Computed values

* CsIn₃ (F222, no. 22): MS0 computed ε(lowest unoccupied) − ε(highest occupied) 0.059 eV
* InB3N3P (Amm2): TM (remark: doubtful) near-Fermi-level density of states (DOS, window half-width ≈ 0.4 eV) 0.193 states/eV per atom
* Ta₁₀Nb (C2/m, no. 12): SevenNet-l3i5 (machine-learned potential) (remark: without LO-TO splitting) highest phonon wavenumber at q = 0 (without LO–TO splitting) 169 cm⁻¹
* In4P2AsSb (P3m1), Ga substituting for In (next to 3 P and 1 Sb), 1 in 16: r2SCAN cell length a 4.295 angstrom, c lattice constant 14.18 angstrom, mean distance between the dopant and its 4 nearest neighbours 2.531 angstrom, relative change in volume per atom -1.283 %
* Au5In (P4/mmm), Ag substituting for Au (next to 9 Au and 1 In), 1 in 20: HSE06 substitution energy E_sub -0.1 eV
* infinite-layer SrCuO2 (P4/mmm), Ca substituting for Sr, 1 in 8: PBEsol+DMFT maximum long-time d-shell magnetic moment in the paramagnetic phase 0.159 Bohr magnetons, max. instantaneous d moment 0.754 Bohr magnetons
* YRhPdZn (F4̄3m, no. 216), (110) surface plane, 4.5 Å thick: r2SCAN surface formation energy 1.1 J/m^2
* TaW₆, (101̄0) slab, around 10 Å thick, {541} surface in the parent cubic setting, substitutional Mo on the outermost W sites: PBEsol average distance from each atom to its closest neighbor 2.647 angstrom, out-of-plane distance between the outermost atoms 9.364 angstrom, nearest-neighbour separation between a substitutional atom and the host film 2.511 angstrom
* Hf4C3 (R-3m), (11-20) surface, 4.9 Å film: HSE06 (remark: doubtful: it includes the strain energy of another functional's geometry) surface formation energy 3.3 J/m^2
* Al₄Zr₂C₅ (R3̄m, no. 166), B_C (next to 5 Al), sublattice concentration 1/15: LDA near-Fermi-level density of states (DOS, window half-width ≈ 0.4 eV) 0.220 states/eV per atom
* La₂AgBi (P4/mmm, no. 123), Vac_La×, pure-element reservoirs, 32-atom supercell: PET-OMAD-S (machine-learned potential) ΔEf 1.6 eV
* MgPb₂Sn₂S₅ (R3m, no. 160), (112̄0) surface plane, 4.0 Å thick: HSE06 average distance from each atom to its closest neighbor 2.579 angstrom, film thickness measured between the outermost atomic centers 2.287 angstrom, shortest interatomic contact 2.484 angstrom
* Ti₂FeCoSb₂ (P4̄m2, no. 115): r2SCAN cell length a 4.179 angstrom, c lattice constant 5.917 angstrom
* VPdNi4 (F-43m), neutral V vacancy, 24-atom cell, from the pure elements: r2SCAN+SOC (remark: doubtful: it includes the strain energy of another functional's geometry) ΔEf 3.6 eV
* Cr3Pd2 (I4/mmm): r2SCAN cell length a 2.775 angstrom, c lattice constant 16.70 angstrom, ρ 9.526 g/cm³, average distance from each atom to its closest neighbor 2.495 angstrom, shortest interatomic contact 2.405 angstrom
* BaIr2RhGa4 (R-3m), Pt substituting for Ir, 1 in 8: PBEsol substitution energy E_sub -0.7 eV
* rubidium trichlorostannate (P2₁/m, no. 11), (100) surface plane, 10.9 Å thick: HISS computed minimum direct energy gap 4.585 eV
* Au₂Ag₁₂In₅ (C2/m, no. 12), (110) surface plane, 13.3 Å thick: HSE06 (remark: doubtful) near-Fermi-level density of states (DOS, window half-width ≈ 0.2 eV) 0.261 states/eV per atom
* Ca₂TiPd₃Sb₄ (P4̄m2, no. 115): PBEsol near-Fermi-level density of states (DOS, window half-width ≈ 0.4 eV) 0.487 states/eV per atom, spin polarisation of the electronic states near the Fermi level 6.68 %, largest on-site spin moment 0.210 Bohr magnetons
* Ta₄Pt₅Zn (P4/mmm, no. 123), (101) surface plane, 11.1 Å thick: GAM (remark: doubtful: it includes the strain energy of another functional's geometry) surface formation energy 2.6 J/m^2
* BaOsFeO6 (P312), neutral Os interstitial, 27-atom cell: BLYP (remark: doubtful) near-Fermi-level density of states (DOS, window half-width ≈ 0.4 eV) 0.471 states/eV per atom, spin polarisation of the electronic states near the Fermi level -4.33 %, net spin magnetic moment per cell 8.771 Bohr magnetons, largest on-site spin moment 3.397 Bohr magnetons
* SrBe₂N₂ (I4/mcm, no. 140): r2SCAN+rVV10 volume per atom 12 Å³ per atom [experimental value: volume = 11.93 Å³/atom (diffraction)]
* Pd₆AuSn₁₂ (R3̄, no. 148), Auᵢ×, cell size N_atoms = 38: LDA (remark: doubtful) near-Fermi-level density of states (DOS, window half-width ≈ 0.4 eV) 0.444 states/eV per atom
* molybdenum(IV) telluride (P6̄m2, no. 187), two-dimensional crystal, 1 ML: rVV10 cleavage energy 0.4 J/m^2
* ordered Ga₀.₆₂₅Al₀.₃₇₅Sb (Cm, no. 8): PET-MAD-S 1.6 (machine-learned potential) VRH shear modulus G 27.08 GPa, modulus of elasticity (Hill average) 68.74 GPa, Poisson's ratio (Voigt–Reuss–Hill average) 0.270, Vickers hardness HV from an empirical formula 4.088 GPa
* Ba₃AlN₃ (P6₃/m, no. 176), (0001) surface plane, 11.1 Å thick: HISS (remark: doubtful: it includes the strain energy of another functional's geometry) surface formation energy 0.4 J/m^2
* Cs₂Li₂TiO₄ (P1̄, no. 2), Vac_Li× (4-fold site), pure-element reservoirs, 36-atom supercell: r2SCAN ΔEf 4.6 eV
* Zr2TiPd3GeSi2 (Imm2): r2SCAN volume per atom 18 Å³ per atom
* RhIn₅ (I4/mcm, no. 140), Sn_In (10-fold site), sublattice concentration 1/20: HSE12 (remark: doubtful) near-Fermi-level density of states (DOS, window half-width ≈ 0.4 eV) 0.327 states/eV per atom
* Sr₃Sc₂O₆ (I4/mmm, no. 139): HSE06 computed width of the largest electronic gap close to EF 4.034 eV, computed ε(lowest unoccupied) − ε(highest occupied) 4.034 eV
* InBiS (C2/m): MS-PBEl electron band mass 0.14 m_0
* Zr₅TiZn₆ (Cmmm, no. 65), (010) surface plane, 13.8 Å thick: LDA (remark: doubtful: it includes the strain energy of another functional's geometry) surface formation energy 2.0 J/m^2